At the DFT (r2SCAN) level, a neutral Fe vacancy in Ba3HfFe2O9 (space group P-3m1) (30-atom cell) shows a net spin moment of the cell of 9.999 μB and a largest spin moment on one atom of 2.760 μB.
At the TM level, Cr4Fe (space group I4/m) shows a density of states within about 0.4 eV of the Fermi level of 1.004 states/eV per atom, a spin polarisation near the Fermi level of 24.99 % and a largest spin moment on one atom of 1.751 μB.
According to WC, the (10-11) surface plane of Ca4Ga2Al (space group R-3m, No. 166) (8.7 Å thin film) has a computed band gap of 0.00 eV.
According to DFT (PBEsol), chalcopyrite AgAlS2 (space group I-42d, No. 122) has a volume of 20.7 Å³/atom. In the lab, it shows a volume of 20.80 Å³/atom (diffraction).
According to OFR2, Mo3Rh (space group Pm-3n) has a volume of 15.0 Å³/atom.
According to DFT (r2SCAN), NbW3Co2Ni2Ge4 (space group Pm, No. 6) has a volume of 13.5 Å³/atom.
According to DFT (PBEsol), P substituting for S in Mg2Zn2STe3 (space group Pm) (1 in 4) has a substitution energy of 2.29 eV.
According to DFT (r2SCAN), the (101) surface plane of CuAl2Se4 (space group I-42m, No. 121) (19.1 Å thin film) has a mean distance to the nearest neighbour of 2.368 Å, a distance between the film's outermost nuclei of 18.56 Å and a shortest distance between two atoms of 2.279 Å.
At the HSEsol level, a neutral O interstitial in NbRhP (space group Pnma) (24-atom cell) shows a density of states within about 0.4 eV of the Fermi level of 0.394 states/eV per atom.
At the DFT (PBEsol) level, MoB-type WB shows a volume of 10.3 Å³/atom. Experiment gives it a volume of 10.27 Å³/atom (diffraction).
At the hybrid DFT (HSE06) level, a neutral O vacancy in SrCu3O4 (space group Pm-3n) (32-atom cell) shows a density of states within about 0.4 eV of the Fermi level of 0.267 states/eV per atom.
According to rVV10, W4Te7S (space group Pm, No. 6) has a volume of 26.1 Å³/atom.
At the DFT (PBEsol) level, Al_i× in LaIrAl6 (space group P4/mmm, No. 123) (simulation box of 32 atoms) shows a density of states within about 0.4 eV of the Fermi level of 0.325 states/eV per atom.
According to HSE06+D3, YHBrI (space group P-3m1, No. 164) has a volume of 24.8 Å³/atom.
At the DFT (PBEsol) level, Ni_Cu× in Co4NiCu3 (space group R-3m, No. 166) (32-atom simulation cell, with respect to the elemental phases) shows a formation energy of -0.24 eV.
According to DFT (r2SCAN), Sn_Nb in L21 NbCo2Al (1/8 substitution) has a density of states within about 0.4 eV of the Fermi level of 0.251 states/eV per atom, a spin polarisation near the Fermi level of 89.67 %, a net spin moment of the cell of 15 μB and a largest spin moment on one atom of 1.216 μB.
At the DFT (PBEsol) level, Nb substituting for Ta (site 2 of 3) in Ta6Mo (space group I4/mmm) (1 in 30) shows a density of states within about 0.4 eV of the Fermi level of 1.160 states/eV per atom.
At the r2SCAN+rVV10 level, KRhSe2 (space group P-3m1, No. 164) shows a computed band gap of 1.08 eV.
According to MS0, a neutral Ba interstitial in BaGa (space group R-3m) (28-atom cell) has a computed gap between filled and empty levels of 0.000 eV.
At the r2SCAN+D3(BJ)-ATM level, the (100) surface of Ti3Ru4Al (space group I4/mmm) (8.6 Å film) shows a computed band gap of 0.00 eV.
At the PET-OMat-S (machine-learned potential) level, H_i× in La2Pd3Ga4Sn (space group P-4m2, No. 115) (30-atom simulation cell, with respect to the elemental phases) shows a formation energy of -0.02 eV.
According to DFT (r2SCAN), Sr_La (6-fold site) in weberite-type La3NbO7 (space group Pnma, No. 62) (1/12 substitution) has a computed widest gap near the Fermi level of 3.353 eV and a computed gap between filled and empty levels of 0.000 eV. In experiments on undoped La3NbO7 (phase not stated), the band gap is 3.9 eV (powder).
According to SCAN+rVV10, Ge_B (next to 1 C) in B6C (space group R-3m, No. 166) (1/48 substitution) (remark: doubtful: it includes the strain energy of another functional's geometry) has a substitution energy of 2.81 eV.
According to N12-SX, Pt_Au in RbAuCl4 (space group C2/c, No. 15) (1/6 substitution) has a computed gap between filled and empty levels of 1.446 eV, a net spin moment of the cell of 1 μB and a largest spin moment on one atom of 0.606 μB.